Relaxed structures from a DFT study of B on O's site in SrBi2Ta2O9 (Cmc21)

They can include metastable forms and reference structures, such as a clean host or a free molecule. Learned potentials proposed many of the starting structures, and made any amorphous part.

A periodic cell (BBi16O71Sr8Ta16, charge +5), relaxed in DD-RSH-CAM with forces of up to 0.25 eV/Å left:
112
Lattice="0 0 -11.1166 0 11.1055 -5.5583 12.5713 -2.7764 0" pbc="T T T"
O 10.579 8.374 -15.457
O 1.715 8.41 -15.446
O 6.328 8.426 -15.075
O 8.703 4.513 -14.172
O 0.03 6.742 -14.075
Ta 2.089 7.066 -14.085
O 3.933 7.364 -14.142
Ta 10.548 4.176 -14.004
Sr 12.528 6.918 -14.019
Bi 7.562 6.777 -13.498
Bi 5.192 3.853 -13.439
Bi 5.027 9.437 -13.376
O 2.192 5.532 -12.809
O 10.549 2.747 -12.681
O 1.79 2.8 -12.653
O 10.873 5.538 -12.66
O 10.484 8.318 -12.695
O 1.71 8.303 -12.642
O 6.476 5.31 -12.385
O 6.189 2.416 -12.279
O 6.258 8.087 -12.329
O 8.683 0.988 -11.352
Ta 1.944 4.359 -11.41
Sr 0.015 1.378 -11.275
O 0.07 4.405 -11.318
O 8.705 6.468 -11.269
O 3.935 9.291 -11.312
O 0.006 9.96 -11.348
Bi 4.982 0.835 -11.205
Ta 10.466 1.378 -11.223
Sr 12.531 4.225 -11.222
Ta 10.586 6.972 -11.223
Ta 2.116 9.663 -11.176
O 3.759 3.627 -10.806
Bi 7.797 4.619 -10.732
Bi 5.068 7.028 -10.658
Bi 7.601 -1.293 -10.62
O 2.052 5.701 -10.029
O 10.942 0.02 -9.88
O 2.036 0.079 -9.927
O 10.572 2.814 -9.916
B 3.195 2.857 -9.86
O 10.935 5.593 -9.877
O 10.535 8.378 -9.908
O 1.803 2.876 -9.834
O 1.678 8.395 -9.838
O 6.297 0.139 -9.736
O 6.411 5.668 -9.572
O 6.266 8.439 -9.593
O 3.767 2.03 -8.967
O 8.655 -1.028 -8.607
O 8.717 4.583 -8.566
O 3.947 7.302 -8.613
Ta 10.47 -1.355 -8.46
O 0.066 1.162 -8.466
O 0.056 6.752 -8.483
Sr 12.567 1.438 -8.43
Ta 10.534 4.205 -8.445
Ta 2.064 6.948 -8.45
Sr 0.014 9.769 -8.423
Ta 1.943 1.276 -8.333
Bi 4.982 9.303 -8.011
Bi 7.553 1.163 -7.778
Bi 7.605 6.755 -7.816
Bi 5.024 4.127 -7.614
O 2.222 -0.098 -7.151
O 2.109 5.46 -7.236
O 10.899 -0.018 -7.12
O 1.778 2.691 -7.052
O 10.565 2.765 -7.144
O 10.91 5.557 -7.095
O 1.812 8.312 -7.075
O 10.531 8.329 -7.126
O 6.364 -0.218 -6.769
O 6.221 2.599 -6.842
O 6.223 8.135 -6.789
O 6.349 5.455 -6.676
O 8.669 1.073 -5.883
O 3.96 3.945 -5.801
O 0.044 4.374 -5.781
O 8.689 6.567 -5.765
O 3.965 9.654 -5.783
O 0.025 9.948 -5.769
Ta 10.514 1.394 -5.697
Ta 2.06 4.194 -5.662
Ta 10.537 6.935 -5.669
Sr 0.003 6.952 -5.687
Ta 2.076 9.764 -5.701
Sr 12.549 -1.366 -5.603
Bi 7.565 -1.249 -5.084
Bi 5.095 7.082 -5.051
Bi 5.069 1.509 -5.009
Bi 7.665 4.377 -5.025
O 2.065 0.062 -4.393
O 10.56 2.794 -4.365
O 2.06 5.657 -4.423
O 10.861 0.041 -4.342
O 1.753 2.851 -4.309
O 10.909 5.577 -4.324
O 6.394 0.157 -4.02
O 6.271 2.952 -3.953
O 6.36 5.692 -3.953
O 8.677 -0.987 -2.993
O 0.02 1.24 -2.978
Sr 12.528 1.418 -2.972
O 3.953 1.684 -3.026
Ta 10.515 -1.35 -2.873
Ta 2.087 1.429 -2.917
Bi 7.643 1.123 -2.331
O 2.024 0.016 -1.597
O 10.917 0.014 -1.537
O 6.355 -0.241 -1.301

A periodic cell (BBi16O71Sr8Ta16, charge +3), relaxed in DD-RSH-CAM with forces of up to 0.15 eV/Å left:
112
Lattice="0 0 -11.1166 0 11.1055 -5.5583 12.5713 -2.7764 0" pbc="T T T"
O 10.571 8.352 -15.465
O 1.644 8.381 -15.441
O 6.253 8.429 -15.105
O 8.683 4.497 -14.183
O 3.905 7.346 -14.196
Ta 2.052 7.047 -14.093
Ta 10.506 4.155 -14.005
O 0.018 6.709 -14.045
Sr 12.504 6.904 -14.008
Bi 5.223 4.022 -13.634
Bi 5.031 9.462 -13.385
Bi 7.574 6.754 -13.338
O 2.215 5.514 -12.799
O 10.508 2.737 -12.682
O 10.846 5.532 -12.658
O 1.708 8.284 -12.652
O 10.539 8.311 -12.704
O 1.781 2.779 -12.628
O 6.262 2.586 -12.396
O 6.383 5.333 -12.341
O 6.252 8.136 -12.303
O 0.047 4.43 -11.363
Ta 1.918 4.353 -11.401
O 8.673 6.657 -11.351
O 0.041 9.952 -11.375
Sr 12.547 -1.419 -11.292
O 8.644 1.047 -11.305
O 3.912 9.243 -11.303
Ta 10.432 1.37 -11.226
Sr 12.504 4.231 -11.22
Ta 10.507 6.954 -11.233
Ta 2.078 9.67 -11.181
Bi 5.259 1.411 -10.847
O 3.646 3.543 -10.673
Bi 7.535 -1.314 -10.629
Bi 7.534 4.302 -10.593
Bi 4.997 7.141 -10.596
O 2.026 5.683 -10.018
O 2.087 0.038 -9.924
O 10.926 0.014 -9.882
O 10.56 2.797 -9.914
O 10.887 5.595 -9.881
O 10.565 8.37 -9.903
B 3.007 2.774 -9.766
O 1.635 2.855 -9.827
O 1.652 8.382 -9.846
O 6.265 2.852 -9.584
O 6.358 0.08 -9.548
O 6.317 5.655 -9.495
O 6.241 8.468 -9.539
O 8.654 -1.105 -8.582
O 8.672 4.505 -8.567
O 3.89 7.349 -8.585
Ta 10.46 -1.375 -8.465
O 0.06 1.122 -8.494
Ta 10.502 4.184 -8.453
O 0.008 6.726 -8.51
Ta 1.932 1.265 -8.356
Sr 12.532 1.438 -8.396
Ta 2.04 6.955 -8.436
Sr 12.557 6.981 -8.432
Bi 7.528 1.182 -7.854
Bi 5.11 4.035 -7.852
Bi 7.544 6.76 -7.875
Bi 5.003 9.466 -7.855
O 2.306 -0.093 -7.153
O 2.074 5.459 -7.218
O 10.882 -0.036 -7.12
O 1.786 2.665 -7.068
O 10.528 2.751 -7.137
O 10.877 5.537 -7.1
O 1.686 8.287 -7.084
O 10.504 8.307 -7.125
O 6.334 -0.198 -6.757
O 6.199 2.55 -6.832
O 6.359 5.397 -6.762
O 6.257 8.172 -6.771
O 8.669 1.024 -5.803
O 3.933 3.837 -5.777
O 0.017 4.338 -5.785
O 8.669 6.555 -5.758
O 3.894 9.306 -5.799
O 0.009 9.95 -5.775
Ta 10.491 1.368 -5.689
Sr 12.549 4.128 -5.692
Ta 2.103 4.16 -5.671
Ta 10.514 6.916 -5.671
Ta 2.069 9.738 -5.707
Sr 12.536 -1.385 -5.602
Bi 7.522 -1.226 -5.101
Bi 5.034 1.547 -5.073
Bi 7.632 4.404 -5.09
Bi 5.015 7.109 -5.065
O 2.05 0.051 -4.381
O 10.561 2.782 -4.353
O 2.05 5.625 -4.418
O 10.866 0.015 -4.322
O 1.701 2.823 -4.303
O 10.904 5.556 -4.324
O 6.35 0.156 -3.99
O 6.284 2.921 -4.024
O 6.28 5.591 -3.943
O 3.922 1.727 -3.072
O 8.662 -1.014 -2.981
Sr 12.522 1.397 -2.986
Ta 10.493 -1.368 -2.879
O 0.015 1.213 -2.918
Ta 2.095 1.427 -2.909
Bi 7.586 1.123 -2.372
O 2.089 -0.031 -1.595
O 10.877 0.003 -1.527
O 6.335 -0.134 -1.179

A periodic cell (BBi16O71Sr8Ta16, charge +2, net moment 1 μB), relaxed in DD-RSH-CAM with forces of up to 0.16 eV/Å left:
112
Lattice="0 0 -11.1166 0 11.1055 -5.5583 12.5713 -2.7764 0" pbc="T T T"
O 10.48 8.361 -15.471
O 1.663 8.353 -15.429
O 6.212 8.555 -15.132
O 8.671 4.544 -14.195
O 3.892 7.306 -14.172
O 12.54 3.941 -14.085
Ta 10.534 4.164 -13.998
Ta 2.058 6.945 -14.019
Sr 12.56 6.918 -13.99
Bi 5.016 9.553 -13.465
Bi 5.06 4.064 -13.44
Bi 7.564 6.805 -13.426
O 1.664 2.726 -12.655
O 10.495 2.728 -12.708
O 2.065 5.5 -12.72
O 10.858 5.515 -12.654
O 10.51 8.288 -12.713
O 1.661 8.258 -12.643
O 6.233 2.622 -12.389
O 6.389 5.401 -12.37
O 6.201 8.155 -12.39
O 8.686 0.989 -11.373
O 3.905 3.79 -11.394
O 8.658 6.58 -11.356
O 3.898 9.319 -11.397
O 0.009 4.378 -11.315
O 12.556 7.128 -11.261
Sr 12.563 -1.403 -11.245
Ta 10.513 1.367 -11.228
Sr 12.569 4.144 -11.208
Ta 2.045 4.153 -11.245
Ta 10.511 6.933 -11.212
Ta 2.046 9.7 -11.245
Bi 7.495 -1.162 -10.754
Bi 5.038 1.754 -10.751
Bi 7.644 4.459 -10.702
Bi 4.96 7.29 -10.75
O 2.155 0.021 -9.909
O 10.908 0.008 -9.879
O 1.734 2.778 -9.888
O 10.507 2.793 -9.923
O 2.054 5.548 -9.917
O 10.879 5.564 -9.886
O 1.729 8.326 -9.867
O 10.494 8.358 -9.916
O 6.159 3.2 -9.677
O 6.38 0.238 -9.614
O 6.333 5.791 -9.614
O 6.162 8.56 -9.607
O 8.692 4.6 -8.614
O 3.933 7.15 -8.557
O 8.685 -0.871 -8.506
O 0.006 1.145 -8.528
Ta 2.004 1.358 -8.477
O 0.004 6.707 -8.532
Sr 0.003 9.697 -8.451
Ta 10.531 -1.373 -8.444
Sr 0.03 4.186 -8.43
Ta 10.506 4.165 -8.443
Bi 5.048 4.583 -8.357
Ta 2.064 6.937 -8.442
B 4.258 1.739 -7.965
Bi 7.68 0.961 -7.947
Bi 5.066 9.51 -7.879
Bi 7.68 6.783 -7.805
O 5.258 2.235 -7.407
O 1.953 -0.116 -7.155
O 10.484 2.722 -7.156
O 10.931 -0.051 -7.108
O 1.794 2.733 -7.121
O 2.062 5.494 -7.136
O 10.907 5.515 -7.095
O 1.699 8.287 -7.09
O 10.501 8.276 -7.147
O 6.387 5.336 -6.947
O 6.405 -0.249 -6.824
O 6.302 8.185 -6.778
O 8.697 0.923 -5.835
O 12.539 1.576 -5.762
O 8.679 6.534 -5.83
O 3.908 9.288 -5.765
Sr 0.005 1.367 -5.659
Ta 10.536 1.367 -5.666
Ta 2.13 4.132 -5.65
Sr 0.013 6.889 -5.672
Ta 10.55 6.926 -5.662
O 12.569 7.182 -5.724
Ta 2.094 9.68 -5.673
O 3.904 3.811 -5.532
Bi 7.545 -1.143 -5.067
Bi 5.013 7.181 -5.07
Bi 7.615 4.413 -4.997
Bi 4.885 1.628 -4.876
O 2.09 0.018 -4.373
O 10.491 2.79 -4.367
O 1.987 5.588 -4.358
O 10.887 -0.002 -4.307
O 1.646 2.765 -4.319
O 10.884 5.566 -4.327
O 6.263 2.961 -4.014
O 6.374 5.768 -4.008
O 6.321 0.176 -3.942
O 8.664 -1.003 -2.968
O 0.011 1.115 -2.963
O 3.884 1.762 -2.992
Ta 10.488 -1.372 -2.885
Ta 2.001 1.381 -2.881
Sr 0.004 4.178 -2.91
Bi 7.572 1.199 -2.327
O 2.065 -0.056 -1.576
O 10.914 -0.042 -1.538
O 6.352 -0.179 -1.246

A periodic cell (BBi16O71Sr8Ta16, charge +1), relaxed in DD-RSH-CAM with forces of up to 0.11 eV/Å left:
112
Lattice="0 0 -11.1166 0 11.1055 -5.5583 12.5713 -2.7764 0" pbc="T T T"
O 10.486 8.365 -15.479
O 1.663 8.357 -15.432
O 6.207 8.533 -15.125
O 8.675 4.543 -14.185
O 3.888 7.299 -14.172
O 12.54 3.936 -14.089
Ta 10.535 4.17 -14.003
Ta 2.059 6.947 -14.019
Sr 0 9.717 -13.996
Bi 5.072 4.026 -13.442
Bi 7.551 6.821 -13.418
Bi 5.014 9.574 -13.446
O 1.666 2.735 -12.668
O 10.486 2.731 -12.714
O 2.065 5.503 -12.727
O 10.869 5.518 -12.658
O 10.521 8.289 -12.719
O 1.659 8.259 -12.644
O 6.335 2.723 -12.417
O 6.206 8.171 -12.375
O 6.354 5.442 -12.346
O 8.675 1.009 -11.353
O 3.893 3.787 -11.373
O 8.658 6.588 -11.376
O 3.893 9.338 -11.394
O 0.003 4.394 -11.333
O 12.549 7.123 -11.251
Ta 2.045 9.709 -11.257
Sr 0.003 1.377 -11.234
Ta 10.509 1.371 -11.233
Ta 2.031 4.159 -11.247
Sr 12.564 4.155 -11.207
Ta 10.506 6.932 -11.218
Bi 7.565 4.405 -10.75
Bi 7.473 -1.156 -10.729
Bi 4.978 7.258 -10.729
Bi 4.821 1.754 -10.577
O 2.19 0.022 -9.911
O 10.914 0.019 -9.888
O 1.707 2.79 -9.908
O 10.509 2.798 -9.929
O 2.046 5.56 -9.924
O 10.867 5.566 -9.887
O 1.716 8.332 -9.872
O 10.504 8.357 -9.924
O 6.14 3.17 -9.667
O 6.319 0.19 -9.551
O 6.306 5.76 -9.6
O 6.183 8.537 -9.594
O 8.686 4.586 -8.597
O 3.92 7.182 -8.568
O 8.706 -0.862 -8.503
O 0.017 1.159 -8.531
Ta 2.107 1.372 -8.472
O 0.001 6.71 -8.537
Ta 2.061 6.95 -8.454
Sr 0 9.703 -8.462
Ta 10.568 -1.373 -8.449
Sr 0.042 4.181 -8.435
Ta 10.493 4.167 -8.45
Bi 5.043 4.488 -8.307
Bi 7.676 0.952 -7.95
B 4.285 1.685 -7.891
Bi 5.076 9.504 -7.878
Bi 7.662 6.749 -7.827
O 5.297 2.26 -7.364
O 1.912 -0.128 -7.16
O 10.486 2.723 -7.159
O 1.816 2.761 -7.151
O 10.527 8.275 -7.154
O 10.94 -0.045 -7.106
O 2.055 5.511 -7.139
O 10.913 5.518 -7.097
O 1.691 8.298 -7.096
O 6.398 5.301 -6.929
O 6.401 -0.238 -6.802
O 6.286 8.15 -6.779
O 8.701 0.928 -5.838
O 12.545 1.581 -5.77
O 8.687 6.545 -5.84
O 3.908 9.27 -5.77
Sr 0.024 1.366 -5.683
Ta 10.537 1.369 -5.673
Ta 2.134 4.146 -5.66
Sr 0.013 6.893 -5.681
Ta 10.546 6.928 -5.671
Ta 2.096 9.681 -5.678
O 0.011 9.966 -5.718
O 3.91 3.845 -5.569
Bi 5.014 7.167 -5.069
Bi 7.55 -1.145 -5.048
Bi 7.615 4.405 -4.999
Bi 4.891 1.595 -4.917
O 2.091 0.023 -4.377
O 10.496 2.794 -4.373
O 1.988 5.595 -4.365
O 10.896 0.002 -4.312
O 1.657 2.771 -4.336
O 10.888 5.57 -4.331
O 6.258 2.951 -4.069
O 6.375 5.752 -4.003
O 6.309 0.171 -3.947
O 8.678 -1.047 -2.994
O 0.023 1.122 -2.975
O 3.89 1.777 -3.011
Ta 10.497 -1.373 -2.893
Ta 2.015 1.385 -2.89
Sr 0.006 4.179 -2.919
Bi 7.548 1.24 -2.284
O 2.076 -0.046 -1.578
O 10.909 -0.038 -1.541
O 6.388 -0.221 -1.265

A periodic cell (BBi16O71Sr8Ta16, net moment 1 μB), relaxed in DD-RSH-CAM with forces of up to 0.17 eV/Å left:
112
Lattice="0 0 -11.1166 0 11.1055 -5.5583 12.5713 -2.7764 0" pbc="T T T"
O 10.445 8.374 -15.497
O 1.657 8.366 -15.432
O 6.221 8.532 -15.132
O 8.679 4.565 -14.159
O 3.883 7.305 -14.165
O 12.541 3.934 -14.105
Ta 10.536 4.182 -14.005
Ta 2.057 6.944 -14.029
Sr 0.026 9.754 -13.998
Bi 5.052 3.987 -13.427
Bi 7.547 6.821 -13.41
Bi 5.001 9.586 -13.428
O 10.509 2.731 -12.724
O 2.045 5.507 -12.73
O 10.889 5.521 -12.652
O 1.661 8.271 -12.651
O 10.5 8.284 -12.725
O 1.671 2.728 -12.646
O 6.376 2.734 -12.441
O 6.202 8.161 -12.361
O 6.334 5.444 -12.339
O 8.682 1.011 -11.372
O 3.9 3.819 -11.407
O 8.665 6.587 -11.376
O 3.891 9.357 -11.401
O 0.011 4.382 -11.313
O 12.558 7.15 -11.278
Ta 2.043 9.715 -11.255
Sr 0.038 1.387 -11.179
Ta 10.516 1.373 -11.233
Ta 2.056 4.163 -11.234
Sr 0.004 6.928 -11.208
Ta 10.503 6.931 -11.221
Bi 7.52 4.353 -10.782
Bi 7.518 -1.168 -10.701
Bi 4.993 7.216 -10.711
Bi 4.805 1.62 -10.488
O 2.149 0.036 -9.943
O 10.899 0.036 -9.887
O 1.775 2.805 -9.87
O 10.507 2.812 -9.947
O 2.06 5.582 -9.937
O 10.882 5.576 -9.883
O 1.71 8.349 -9.873
O 10.513 8.366 -9.936
O 6.111 3.134 -9.688
O 6.34 0.197 -9.572
O 6.298 5.733 -9.599
O 6.193 8.519 -9.591
O 8.687 4.577 -8.591
O 3.909 7.215 -8.569
O 12.529 -1.602 -8.549
O 8.691 -0.856 -8.534
Ta 10.493 4.169 -8.453
O 0.001 6.705 -8.548
Sr 0 9.711 -8.452
Ta 10.582 -1.375 -8.446
Ta 2.25 1.408 -8.424
Sr 0.04 4.16 -8.431
Ta 2.058 6.958 -8.444
Bi 5.025 4.391 -8.248
Bi 7.665 0.971 -7.934
B 4.303 1.734 -7.882
Bi 7.649 6.703 -7.853
Bi 5.084 9.492 -7.871
O 5.41 2.243 -7.37
O 1.952 -0.101 -7.168
O 10.482 2.719 -7.171
O 2.045 5.507 -7.151
O 10.518 8.268 -7.169
O 10.905 -0.038 -7.088
O 1.67 2.76 -7.082
O 10.916 5.51 -7.098
O 1.684 8.298 -7.095
O 6.417 5.255 -6.907
O 6.4 -0.25 -6.803
O 6.268 8.108 -6.787
O 8.681 0.954 -5.827
O 8.689 6.531 -5.845
O 3.908 9.284 -5.763
Sr 0.026 1.376 -5.694
Ta 10.522 1.382 -5.667
O 12.523 1.622 -5.741
Ta 2.105 4.131 -5.679
Sr 0.01 6.909 -5.676
Ta 10.54 6.938 -5.675
O 12.57 7.196 -5.735
Ta 2.092 9.71 -5.66
O 3.889 3.809 -5.641
Bi 7.547 -1.158 -5.051
Bi 5.01 7.176 -5.064
Bi 7.625 4.405 -4.994
Bi 4.886 1.598 -4.949
O 2.094 0.04 -4.387
O 10.459 2.821 -4.378
O 2.002 5.604 -4.376
O 10.89 0.02 -4.306
O 1.65 2.794 -4.31
O 10.892 5.587 -4.325
O 6.247 2.951 -4.11
O 6.3 0.156 -3.965
O 6.384 5.761 -4.005
O 8.686 -1.051 -3
O 0.024 1.125 -2.982
O 3.886 1.791 -3.028
Ta 10.504 -1.374 -2.893
Ta 2.015 1.391 -2.885
Sr 0.008 4.183 -2.908
Bi 7.554 1.217 -2.296
O 2.079 -0.057 -1.601
O 10.918 -0.045 -1.537
O 6.412 -0.245 -1.266

A periodic cell (BBi16O71Sr8Ta16, charge -1), relaxed in DD-RSH-CAM with forces of up to 0.11 eV/Å left:
112
Lattice="0 0 -11.1166 0 11.1055 -5.5583 12.5713 -2.7764 0" pbc="T T T"
O 10.438 8.385 -15.496
O 1.669 8.38 -15.429
O 6.24 8.507 -15.153
O 3.887 7.292 -14.156
O 12.56 3.947 -14.118
O 8.692 4.576 -14.127
Ta 10.525 4.204 -14.011
Ta 2.059 6.961 -14.024
Sr 0.033 9.782 -14.003
Bi 5.051 3.976 -13.439
Bi 7.543 6.788 -13.391
Bi 4.985 9.58 -13.398
O 1.677 2.742 -12.653
O 10.542 2.749 -12.722
O 2.017 5.525 -12.734
O 10.913 5.538 -12.653
O 1.673 8.299 -12.653
O 10.513 8.303 -12.716
O 6.382 2.728 -12.467
O 6.312 5.419 -12.327
O 6.211 8.138 -12.324
O 3.904 3.877 -11.469
O 8.69 1.041 -11.399
O 8.678 6.62 -11.403
O 3.892 9.427 -11.413
O 0.018 4.387 -11.293
O 12.56 7.166 -11.278
Ta 2.046 9.742 -11.261
Sr 0.049 1.403 -11.161
Ta 10.525 1.39 -11.239
Ta 2.08 4.179 -11.237
Sr 0.006 6.939 -11.219
Ta 10.503 6.936 -11.227
Bi 7.525 -1.238 -10.711
Bi 7.425 4.287 -10.725
Bi 5.042 7.135 -10.671
Bi 4.807 1.517 -10.434
O 2.159 0.056 -9.942
O 10.882 0.053 -9.893
O 1.811 2.817 -9.878
O 10.505 2.82 -9.941
O 2.083 5.605 -9.944
O 10.871 5.587 -9.879
O 1.694 8.37 -9.884
O 10.522 8.373 -9.93
O 6.047 3.081 -9.683
O 6.377 0.164 -9.588
O 6.35 5.77 -9.622
O 6.201 8.515 -9.574
O 12.51 -1.58 -8.574
O -0.001 6.72 -8.563
O 3.895 7.3 -8.552
O 8.683 -0.878 -8.548
Ta 10.495 4.179 -8.455
O 8.679 4.543 -8.546
Ta 2.056 6.992 -8.455
Sr 12.567 6.955 -8.451
Ta 10.579 -1.371 -8.448
Ta 2.328 1.45 -8.404
Sr 0.037 4.168 -8.449
Bi 7.653 0.963 -7.959
Bi 4.711 4.098 -8.02
B 4.357 1.667 -7.901
Bi 7.553 6.605 -7.879
Bi 5.05 9.468 -7.857
O 5.529 2.168 -7.345
O 1.93 -0.057 -7.16
O 10.511 2.736 -7.159
O 2.031 5.519 -7.18
O 10.543 8.289 -7.162
O 10.904 -0.012 -7.092
O 1.638 2.765 -7.078
O 10.915 5.528 -7.1
O 1.666 8.312 -7.097
O 6.423 -0.28 -6.803
O 6.385 5.248 -6.795
O 6.237 8.1 -6.786
O 3.873 3.881 -5.87
O 8.685 0.973 -5.812
O 8.698 6.541 -5.792
O 3.899 9.304 -5.78
Sr 0.027 1.381 -5.705
Ta 10.505 1.387 -5.67
O 12.553 1.642 -5.741
Ta 2.049 4.157 -5.686
Sr 0.004 6.937 -5.671
Ta 10.518 6.948 -5.673
O 0.009 9.99 -5.717
Ta 2.084 9.732 -5.648
Bi 7.582 4.413 -5.063
Bi 5.033 7.137 -5.075
Bi 7.546 -1.214 -5.049
Bi 4.923 1.493 -4.957
O 2.087 0.054 -4.382
O 10.484 2.826 -4.374
O 2.037 5.617 -4.386
O 10.91 0.035 -4.312
O 1.699 2.822 -4.311
O 10.911 5.599 -4.321
O 6.207 2.939 -4.193
O 6.308 0.136 -3.989
O 6.367 5.734 -3.99
O 8.703 -1.04 -3.015
O 0.034 1.153 -3.001
O 3.904 1.752 -3.031
Ta 10.519 -1.366 -2.897
Ta 2.03 1.399 -2.882
Sr 0.009 4.204 -2.9
Bi 7.569 1.203 -2.268
O 2.065 -0.039 -1.601
O 10.927 -0.027 -1.543
O 6.43 -0.267 -1.267

A periodic cell (BBi16O71Sr8Ta16, charge -2, net moment 1 μB), relaxed in DD-RSH-CAM with forces of up to 0.14 eV/Å left:
112
Lattice="0 0 -11.1166 0 11.1055 -5.5583 12.5713 -2.7764 0" pbc="T T T"
O 10.641 8.354 -15.474
O 1.7 8.367 -15.431
O 6.333 8.351 -15.205
O 0.015 6.723 -14.104
O 3.883 7.287 -14.091
Ta 10.497 4.186 -14.009
O 8.702 4.522 -13.978
Ta 2.06 6.967 -14.004
Sr 12.569 6.975 -14.015
Bi 5.075 3.988 -13.458
Bi 7.529 6.704 -13.498
Bi 4.957 9.399 -13.42
O 10.602 2.746 -12.677
O 2.033 5.504 -12.709
O 1.646 8.291 -12.653
O 10.591 8.308 -12.705
O 1.697 2.733 -12.648
O 10.946 5.538 -12.648
O 6.313 2.656 -12.404
O 6.215 8.063 -12.389
O 6.346 5.362 -12.325
O 3.867 9.299 -11.456
O 8.703 1.049 -11.412
O 3.905 3.816 -11.39
O 8.7 6.635 -11.423
O 0.031 9.948 -11.29
Sr 0.018 1.373 -11.211
Ta 10.504 1.372 -11.237
Sr 12.558 4.132 -11.219
Ta 2.092 4.171 -11.239
O 0.031 4.353 -11.25
Ta 10.503 6.925 -11.247
Ta 2.042 9.7 -11.228
Bi 7.553 -1.324 -10.769
Bi 4.871 1.485 -10.693
Bi 7.482 4.313 -10.705
Bi 5.069 7.101 -10.622
O 2.069 0.046 -9.944
O 10.888 0.015 -9.87
O 1.808 2.793 -9.851
O 10.512 2.801 -9.902
O 2.075 5.591 -9.93
O 10.874 5.57 -9.877
O 1.681 8.353 -9.873
O 10.558 8.357 -9.926
O 6.291 0.006 -9.825
O 6.164 2.97 -9.729
O 6.436 5.794 -9.599
O 6.204 8.555 -9.61
O 8.666 -1.214 -8.678
O 3.893 7.313 -8.587
Ta 10.463 -1.371 -8.469
O 0.055 1.2 -8.527
Sr 12.559 1.398 -8.453
O 8.675 4.573 -8.481
O 0.005 6.706 -8.525
Ta 2.067 1.391 -8.44
Ta 10.48 4.17 -8.444
Sr 12.564 6.945 -8.446
Ta 2.076 6.951 -8.444
B 4.4 1.581 -8.295
Bi 6.854 1.304 -8.088
Bi 5.065 9.59 -7.953
Bi 7.589 6.773 -7.89
Bi 4.722 3.868 -7.755
O 2.031 -0.059 -7.166
O 2.072 5.496 -7.167
O 10.593 8.312 -7.155
O 10.829 -0.019 -7.095
O 1.702 2.747 -7.09
O 10.501 2.753 -7.113
O 10.912 5.527 -7.091
O 1.695 8.286 -7.088
O 6.237 8.233 -6.84
O 6.223 -0.304 -6.717
O 6.391 5.636 -6.612
O 6.287 2.985 -6.547
O 0.003 4.401 -5.78
O 8.722 6.733 -5.819
O 3.914 9.399 -5.829
O 0.041 9.941 -5.779
Sr 12.547 -1.411 -5.691
Ta 10.425 1.371 -5.671
O 3.847 3.835 -5.744
Sr 12.551 4.156 -5.659
Ta 10.544 6.948 -5.685
Ta 2.1 9.7 -5.678
O 8.653 0.991 -5.579
Ta 1.977 4.169 -5.642
Bi 7.533 -1.107 -5.191
Bi 7.444 4.291 -5.227
Bi 5.128 7.053 -5.218
Bi 4.99 1.61 -5.035
O 2.112 0.033 -4.391
O 2.021 5.595 -4.365
O 10.952 0.026 -4.32
O 1.649 2.808 -4.312
O 10.527 2.803 -4.343
O 10.879 5.576 -4.318
O 6.315 0.184 -4.026
O 6.265 2.909 -3.956
O 6.266 5.612 -3.962
O 3.895 1.758 -3.091
O 8.719 -1.041 -3.022
O 0.053 1.137 -2.999
Ta 10.514 -1.365 -2.916
Ta 2.043 1.392 -2.891
Sr 12.555 1.432 -2.874
Bi 7.548 1.254 -2.365
O 2.083 -0.04 -1.611
O 10.937 -0.026 -1.539
O 6.414 -0.197 -1.371
